Q: What does rVV10 give for zinc germanium dinitride (ZnGeN2) in P-6m2, hexagonal?
A: The wavenumber of the lowest-lying optical phonon at the Brillouin zone centre (negative if imaginary) is -214.6 1/cm.

Task: estimate the DFT (r2SCAN) result for WMo in Ama2 (+2.4% uniaxial strain along [010]).
Answer: cell volume per atom 16 Å³/atom

Task: estimate the HSE06@PBE result for InGa5N6 in Cm, monoclinic.
Answer: computed smallest direct gap 2.219 eV

Task: estimate the DFT (r2SCAN) result for hexagonal GST225.
Answer: computed smallest direct gap 0.218 eV
When it is measured, the optical gap is 0.5 eV (hexagonal).

Task: estimate the DFT (LDA) result for NiCuIn in P3m1, trigonal.
Answer: cell volume per atom 13 Å³/atom

Task: estimate the LAK result for ZrTi3Si4 in Pm, monoclinic.
Answer: formation energy -0.7 eV per atom

Q: What does PBE+SOC give for a sheet of SnSSe (+6% biaxial strain in its plane) (remark: doubtful)?
A: The EA is 5.3 eV.

Task: estimate the DFT (PBE) result for InGaAl2O6 in R3, rhombohedral (biaxially strained by +2% in the (0001) plane).
Answer: perpendicular strain ε_⊥ along the (0001) normal -1.270 %

Q: What does DFT (PBEsol) give for CaMgGe2Si2 in R3m, rhombohedral (-3% uniaxial deformation along [1-100])?
A: The unit-cell parameter a is 3.766 Å, the lattice parameter c is 29.73 Å, the density is 3.554 g/cm3, the mean NN distance is 2.581 Å, the shortest center-to-vertex distance in the Ge coordination polyhedron is 2.444 Å and the first-shell Ge bond distance (max.) is 2.471 Å.

Q: What does DFT (r2SCAN) give for scandium orthoaluminate (ScAlO3) in R3c, rhombohedral (-1% uniaxial deformation along [1-100])?
A: The cell volume per atom is 10 Å³/atom.
In experiments on unstrained ScAlO3 (Pnma), the volume is 9.30 Å³/atom (283 K, diffraction).

Task: estimate the DFT (r2SCAN) result for In3AlP4 in Cm (-2.4% uniaxial strain along [001]).
Answer: first-shell Al bond distance (max.) 2.420 Å and average Poisson strain 0.660 %

Q: What does SevenNet-0 (machine-learned potential) give for RuNi2Si6 in P-3m1, trigonal?
A: The formation energy is -0.4 eV per atom.

Task: estimate the DFT (PBEsol) result for Sc2InAl2N5 in I4/mmm, tetragonal (-1% uniaxial deformation along [001]).
Answer: unit-cell parameter a 3.123 Å, lattice parameter c 21.45 Å, density 5.218 g/cm3, mean NN distance 2.024 Å, shortest center-to-vertex distance in the Al coordination polyhedron 1.909 Å and first-shell Al bond distance (max.) 2.209 Å

Task: estimate the DFT (PBE) result for Cd2ZnSSe2 in I-4m2, tetragonal.
Answer: formation energy -0.7 eV per atom

Task: estimate the PBE+D3(BJ) result for MoReS3Te in P3m1, trigonal.
Answer: formation energy -0.5 eV per atom

Q: What does DFT (PBEsol) give for Fe4RhCo3 in P4/mmm, tetragonal (under an applied pressure of 6 GPa)?
A: The average DOS within approximately ±0.2 eV of the Fermi level is 0.826 states/eV per atom, the spin polarization near E_F is -60.59 % and the largest local magnetic moment (spin contribution) is 2.787 μB.